Benchmark for orthorhombic perovskite CsEuBr3

### Band gap
| source | value | notes |
|---|---|---|
| experiment | 2.9 eV | optical gap, powder, diffuse reflectance |
| DFT-r2SCAN | 1.41 eV | calculated |
| DFT-PBE | 0.86 eV | calculated |

### Volume
| source | value | notes |
|---|---|---|
| experiment | 40.32 Å³/atom | 299 K, diffraction |
| DFT-PBE | 41.54 Å³/atom | calculated |
| DFT-r2SCAN | 40.43 Å³/atom | calculated |
| PBE+U | 42.14 Å³/atom | calculated |